Calculated properties

Crystal	Space group	Case	experiment	Theory	Remark	Result
nickel platinum germanide (Ni6PtGe4)	P3m1, No. 156	[11-20], [0001] shear strain component = +1.5%	-	SCAN+rVV10	-	density of states N(E) averaged over approximately EF ± 0.4 eV 0.573 states/eV per atom
Ag2CuNTe4	P-421m, No. 113	-	-	WC	-	density of states N(E) averaged over approximately EF ± 0.4 eV 0.527 states/eV per atom
Cu2STe	R3m, No. 160	-	-	r2SCAN	-	density of states N(E) averaged over approximately EF ± 0.4 eV 0.722 states/eV per atom
Hf-Ta-Nb compound HfTa3Nb4	P4/mmm, No. 123	-	-	PBEsol	-	density of states N(E) averaged over approximately EF ± 0.4 eV 1.448 states/eV per atom
Ti2VReS8	Imm2	-	-	LDA	-	density of states N(E) averaged over approximately EF ± 0.4 eV 0.313 states/eV per atom
titanium gallium vanadium selenide (Ti3GaVSe8)	R3m, No. 160	-	-	r2SCAN	-	density of states N(E) averaged over approximately EF ± 0.4 eV 0.256 states/eV per atom; electron spin polarization in an energy window around EF -44.14 %; largest atomic spin magnetic moment 1.873 Bohr magnetons
Sc-Ir-Cu compound Sc4IrCu3	P4/mmm, No. 123	-	-	HISS	-	density of states N(E) averaged over approximately EF ± 0.4 eV 0.453 states/eV per atom
Ga5AlN3P3	P3m1, No. 156	with the lattice vectors of Ga5AlN3As3	-	r2SCAN	-	density of states N(E) averaged over approximately EF ± 0.4 eV 0.064 states/eV per atom
Hf3Ti2Se9Te	P3m1, No. 156	at 3 gigapascals	-	LDA	-	density of states N(E) averaged over approximately EF ± 0.4 eV 0.299 states/eV per atom
Ti3VC2P2	P-3m1	+3.6% uniaxial strain along [0001]	-	PBEsol	-	density of states N(E) averaged over approximately EF ± 0.4 eV 0.439 states/eV per atom; E(ε) − E(0) 12.23 meV atom⁻¹; uniaxial stress σ (positive in tension) 9.168 GPa
Sn5S2Se4Te4	P3m1	-	-	HSE06	-	density of states N(E) averaged over approximately EF ± 0.4 eV 0.214 states/eV per atom
iron thallium telluride (Fe2TlTe3)	Cmcm, No. 63	up-up-down-down spin configuration	-	r2SCAN	-	density of states N(E) averaged over approximately EF ± 0.4 eV 0.433 states/eV per atom; largest atomic spin magnetic moment 2.574 Bohr magnetons
indium aluminum phosphide (In7AlP8)	Pmm2, No. 25	-	-	HSE06	doubtful: the cells may differ in a second way, such as a distortion that only some of them made, so their differences needn't come from the stated change	density of states N(E) averaged over approximately EF ± 0.4 eV 0.260 states/eV per atom
tantalum selenide (TaSe5)	Cmcm, No. 63	ε_biax = +1% in the (100) plane	-	mBEEF	-	density of states N(E) averaged over approximately EF ± 0.4 eV 0.310 states/eV per atom
Mn-Fe-Co compound MnFeCo6	I4/mmm, No. 139	-	-	BEEF-vdW	-	density of states N(E) averaged over approximately EF ± 0.4 eV 1.407 states/eV per atom; electron spin polarization in an energy window around EF -18.75 %; largest atomic spin magnetic moment 2.043 Bohr magnetons
TaPt4Se8Te2	P3m1, No. 156	-	-	HSE06+D3(BJ)	-	density of states N(E) averaged over approximately EF ± 0.4 eV 0.252 states/eV per atom
Rh-Co-Ni-Ga compound RhCo3Ni2Ga6	I4/mmm, No. 139	-	-	LDA	-	density of states N(E) averaged over approximately EF ± 0.4 eV 0.623 states/eV per atom; electron spin polarization in an energy window around EF -0.53 %; largest atomic spin magnetic moment 0.086 Bohr magnetons
manganese gallium germanide (MnGaGe)	P4/nmm, No. 129	FM spin arrangement	MnGaGe (Cu2Sb type, P4/nmm): ordered moment = 1.66 μB (for Mn, M(I) site)	r2SCAN	-	density of states N(E) averaged over approximately EF ± 0.4 eV 0.454 states/eV per atom; electron spin polarization in an energy window around EF -20.13 %; largest atomic spin magnetic moment 3.315 Bohr magnetons
Zr2Ta2Se7Te	Pm, No. 6	-	-	rev-vdW-DF2	-	density of states N(E) averaged over approximately EF ± 0.4 eV 0.428 states/eV per atom
Re-Al compound Re3Al5	Cmmm, No. 65	with the lattice vectors of Mn3Al5	-	r2SCAN	-	density of states N(E) averaged over approximately EF ± 0.4 eV 0.676 states/eV per atom
L10 CoPt	P4/mmm, No. 123	120° spin spiral	CoPt (P4/mmm): ordered moment = 1.7 μB (for Co, on a powder)	PBEsol	-	density of states N(E) averaged over approximately EF ± 0.4 eV 1.831 states/eV per atom; largest atomic spin magnetic moment 1.471 Bohr magnetons
Ca-Cu-Au-Sn compound CaCuAuSn2	P2/c, No. 13	-	-	PBEsol	-	density of states N(E) averaged over approximately EF ± 0.4 eV 0.383 states/eV per atom
Au-In-Sn compound Au2InSn	Pm, No. 6	Pm-type order, 100% pairs of dissimilar atoms	-	PBEsol	-	density of states N(E) averaged over approximately EF ± 0.4 eV 0.382 states/eV per atom
magnesium vanadium selenide (MgV2Se4)	Fd-3m, No. 227	-	-	PBEsol	-	density of states N(E) averaged over approximately EF ± 0.4 eV 0.825 states/eV per atom; electron spin polarization in an energy window around EF 99.13 %; largest atomic spin magnetic moment 1.912 Bohr magnetons